First-principles data

We ran r²SCAN on the trigonal CsSc2SnTe2 (0001) surface (P-3m1, no. 164) and found that its surface energy per unit area is 0.4 J/m².
We ran r²SCAN on Ga2HfSe2S2 (P-3m1) and found that its net magnetic moment μ is 0.0 μB/atom.
When hexagonal Cu3NbO6Sr2 (P63/mcm, no. 193) is calculated with HSE, the calculated minimum vertical gap between the valence and conduction bands is 2.83 eV and the calculated SOC-corrected band gap is 2.82 eV.
We ran r2SCAN+rVV10 on monoclinic CaClNSr (P21/m, no. 11) and found that its modulus of rigidity (G) is 37 GPa and its modulus of elasticity in tension is 93 GPa.
When L21 HfRu2Sn is calculated with r2SCANh, the atomic volume is 16 A^3/atom.
When orthorhombic tin sesquioxide (Sn2O3) (Pca21, no. 29) is calculated with QSGW with the vertex, the Eg (QSGW with vertex corrections) is 3.15 eV and the minimum vertical gap Eg,dir at the vertex-corrected QSGW level is 3.52 eV.
When rhombohedral MgScSi2Te6 (R3, no. 146) is calculated with r2SCAN+rVV10, the atomic volume is 30 A^3/atom.
We ran r²SCAN on tetragonal Cr7N8Ni (P4/mmm, no. 123) and found that its largest atomic magnetic moment is 2.35 Bohr magnetons, its saturation magnetisation μ_0M_s is 0.34 T, its Fermi-level spin polarization magnitude is 70 % and its energy of the lowest non-ferromagnetic order relative to the ferromagnetic state is -175 meV per magnetic atom.
When monoclinic CuIrNd2 (P21/m, no. 11) is calculated with r²SCAN, the atomic volume is 23 A^3/atom.
When m-gallium telluride is calculated with r2SCAN+rVV10, the modulus of rigidity (G) is 15 GPa and the modulus of elasticity in tension is 37 GPa.
We ran HSE06 with spin-orbit coupling on orthorhombic AuBiO2 (Immm, no. 71) and found that its calculated band gap is 0.7 eV.
We ran r²SCAN on the monoclinic GdNaPd14S16 (12-1) surface (C2, no. 5) and found that its surface energy per unit area is 0.9 J/m².
When Y12O12(CN2)4TeSe (P2/m) is calculated with r²SCAN, the net magnetic moment μ is 0.0 μB/atom.
We ran r2SCAN+rVV10 on monoclinic magnesium gallium selenide (MgGa2Se4) (C2/m, no. 12) and found that its E_f is -0.9 eV per atom.
We ran r2SCAN+U on trigonal Co2Ga4O9 (P-3c1, no. 165) and found that its E_f is -1.8 eV per atom.
We ran r2SCAN+rVV10 on Sr3MgCdSb2Te2 (R3m) and found that its E_f is -1.3 eV per atom.
When hexagonal C3Mo2W (P-6m2, no. 187) is calculated with r²SCAN, the modulus of rigidity (G) is 267 GPa and the modulus of elasticity in tension is 649 GPa.
Measurements on BaHgSe2 (Pmc21) find a volume of 30.76 Å³/atom (153 K, diffraction). We ran r2SCAN+rVV10 on BaHgSe2 (Pnma) and found that its atomic volume is 30 A^3/atom.
When triclinic Al4CuF16H15N4 (P1, no. 1) is calculated with r2SCAN+rVV10, the self-trapping energy of the hole polaron is 1.59 eV and the ε_STH − ε_VBM is 3.53 eV.
Experiment gives Ga1.5Al0.5O3 (alloy, monoclinic beta, C2/m) a band gap of 5.15 eV (film, XPS energy loss onset). When cubic ordered Ga1.5Al0.5O3 (Ia-3, no. 206) is calculated with HSE, the calculated band gap is 4.9 eV.
We ran r2SCAN+rVV10 on cubic Ag3Cl16GaNa12 (Im-3m, no. 229) and found that its atomic volume is 22 A^3/atom.
When trigonal ordered Na0.5Li1.5HfN2 (P3m1, no. 156) is calculated with r²SCAN, the theoretical density is 6.85 g/cm3 and the atomization energy per atom is 5.01 eV per atom.
When the (10-11) surface of LiCo6Ge6 (P6/mmm) is calculated with RPBE, the hydrogen adsorption energy calculated with the RPBE functional is -0.55 eV, the *OH adsorption energy ΔE from RPBE is -0.41 eV and the RPBE adsorption energy of H relative to that of OH is -0.13 eV.
We ran HSE on hexagonal F9O6Rb5Ti4 (P63/mmc, no. 194) and found that its E_f is -3.2 eV per atom.